Formula; Symmetry; Case; Functional; Remark; Top optical phonon [cm-1]; lab value
AlB2N4Y; No. 6; -; PBE; without LO-TO splitting; 1188; -
tricobalt tetraoxide; No. 227; ε_biax = +4.5% in the (001) plane; PBE; "doubtful; without LO-TO splitting"; 585; unstrained Co3O4 (normal cubic spinel, Fd-3m): highest zone-centre phonon = 691 cm⁻¹ (Raman)
Ga2S2Se; No. 164; -; PBE+D3(BJ); without LO-TO splitting; 335; -
Hf2GeSiO8; Cmm2; -; PBEsol; without LO-TO splitting; 835; -
caesium iodide; No. 225; +3% equibiaxial strain in (001), other strain components zero; PBE+D3(BJ)+SOC; without LO-TO splitting; 68; unstrained CsI (Pm-3m): highest zone-centre phonon = 63.7 cm⁻¹ (give or take 1.7)
ZnTe; F-43m; +2.4% biaxial strain in the (001) plane; BLYP+D3; without LO-TO splitting; 174; unstrained ZnTe (zinc blende, F-43m): highest zone-centre phonon = 177 cm⁻¹ (single crystal, 300 K, off-resonance Raman)
RuSi2Zr; No. 123; -; PET-OMat-S (machine-learned potential); without LO-TO splitting; 365; -
O8TiV3; No. 47; -; PET-OMat-S (machine-learned potential); without LO-TO splitting; 770; -